When boron monophosphide (space group #194) (+1% [11̄00] uniaxial strain) is calculated with DFT-LDA, the ΔE vs. the undeformed cell is 1.796 meV/atom and the uniaxial stress (+ tensile, − compressive) is 3.891 GPa.
When a two-dimensional structure of Hf₂TiSnS₈ (+1.5% in-plane uniaxial strain perpendicular to the shortest lattice vector) is calculated with SCAN, the ionization potential is 6.66 eV.
We ran DFT (PBEsol) on a two-dimensional structure of Mg₂H₂O₃ and found that its ionization potential is 3.75 eV.
When Sn2GeTe3 (space group P-3m1) (+2% biaxial strain in the (11-20) plane, other dimensions held) is calculated with DFT (PBE) (remark: doubtful: the gap is so narrow that the bands may be crossed or inverted), the calculated smallest valence-to-conduction band gap at the same k-point is 0.222 eV.
When a two-dimensional structure of ordered As₂S₁.₅Se₁.₅ is calculated with HSE06@PBE (remark: doubtful), the ionization potential is 5.86 eV.
We ran DFT (PBE) on ZrAlN₂ (space group #164) and found that its atomic volume is 10.6 Å³ per atom.
When cubic diamond (carbon) (pressure: 8 GPa) is calculated with DFT (PBEsol), the atomic volume is 5.5 Å³ per atom. Experiment gives C (Fd-3m) at ambient pressure a volume of 5.67 Å³/atom (283 K, diffraction).
When Ti₉Nb (space group #187) (+3% uniaxial deformation along [0001], cell otherwise fixed) is calculated with PET-MAD-S 1.6 (machine-learned potential), the ΔE vs. the undeformed cell is 8.897 meV/atom and the uniaxial stress (+ tensile, − compressive) is 5.268 GPa.
When SrPd₂AsP (space group #107) is calculated with LAK (remark: doubtful: it includes the strain energy of another functional's geometry), the E_f is -0.75 eV atom⁻¹.
We ran DFT (PBEsol) on cubic HfO2 (space group Fm-3m) (remark: without LO-TO splitting) and found that its ω_max(Γ) is 590 cm-1. In experiments on HfO2 (monoclinic, P21/c), the highest zone-centre phonon is 774 cm⁻¹ (highest Raman-active mode, Raman spectroscopy).
When Ga₂B₃N₄As (space group #160) is calculated with PBE+D3(BJ), the a is 2.719 Å, the unit cell dimension c is 44.34 Å, the crystallographic density D_x is 5.314 g/cc, the average nearest-neighbour interatomic distance is 1.717 Å, the d_min(Ga–first shell) is 1.836 Å and the longest Ga–neighbour distance in the first coordination sphere is 2.013 Å.
We ran DFT (PBE) on Ni₂AuSn (space group #123) and found that its a is 4.135 Å, its unit cell dimension c is 3.499 Å, its crystallographic density D_x is 12.02 g/cc, its average nearest-neighbour interatomic distance is 2.708 Å, its d_min(Au–first shell) is 2.708 Å and its longest Au–neighbour distance in the first coordination sphere is 2.924 Å.
We ran r2SCAN meta-GGA on hexagonal Co2Ge (space group P63/mmc) (at 20 GPa) and found that its a is 3.869 Å, its unit cell dimension c is 4.800 Å, its crystallographic density D_x is 10.16 g/cc, its average nearest-neighbour interatomic distance is 2.289 Å, its d_min(Ge–first shell) is 2.234 Å and its longest Ge–neighbour distance in the first coordination sphere is 2.536 Å. In the lab, Co2Ge (NiAs type, P63/mmc) at ambient pressure shows a = 3.93, c = 5 Å (composition may deviate from nominal). In the lab, Co2Ge (hexagonal, P63/mmc) at ambient pressure shows a density of 8.91 g/cm³.
We ran DFT (PBE) on yttrium oxyorthogermanate (space group #15) (under biaxial strain of +0.8% in the (001) plane) (remark: doubtful) and found that its harmonic mean of the directional hole effective masses is 2.101 mₑ.
When a sheet of HfSSe (+2.25% biaxial strain in its plane) is calculated with DFT (PBE) (remark: doubtful), the ionization potential is 5.97 eV.
We ran DFT (PBE) on cubic SrVO₃ (space group #221) (ferromagnetic (111) planes stacked antiferromagnetically) (remark: doubtful) and found that its maximum atom-resolved spin moment is 0.000 μ_B.
We ran PBE+U on Mn₂MoO₆ (space group #136) and found that its atomic volume is 11.2 Å³ per atom.
When C14 zirconium dialuminide (space group #194) (pressure: 4.5 GPa) is calculated with SevenNet-l3i5 (machine-learned potential), the atomic volume is 17.1 Å³ per atom.
We ran DFT (PBEsol) on AgSn₂As₂ (space group #166) and found that its atomic volume is 22.8 Å³ per atom.
When TiW (space group Pm-3m) (-2.4% uniaxial strain along [111]) is calculated with DFT (PBEsol) (remark: without LO-TO splitting), the ω_max(Γ) is 258 cm-1.
When FeSi-type RuSi (space group P213) (+1.5% uniaxial strain along [111]) is calculated with DFT (PBE) (remark: without LO-TO splitting), the ω_max(Γ) is 434 cm-1.
When HT-clinoenstatite magnesium metasilicate (-0.5% [100] uniaxial strain) is calculated with rigid-ion Morse (force field), the atomic volume is 11.0 Å³ per atom. Measurements on unstrained MgSiO3 (Pbca) find a volume of 10.42 Å³/atom (diffraction).
We ran DFT (PBE) on Pt2Ge (space group P63/mmc) (at 15 GPa) and found that its electronic DOS in a window of about ±0.2 eV centered on the Fermi energy is 0.670 states/eV per atom.
We ran SevenNet-l3i5+D3(BJ) (machine-learned potential) on post-perovskite magnesium metagermanate and found that its atomic volume is 9.2 Å³ per atom. Experimentally, MgGeO3 (C2/c) has a volume of 10.88 Å³/atom (293 K, diffraction).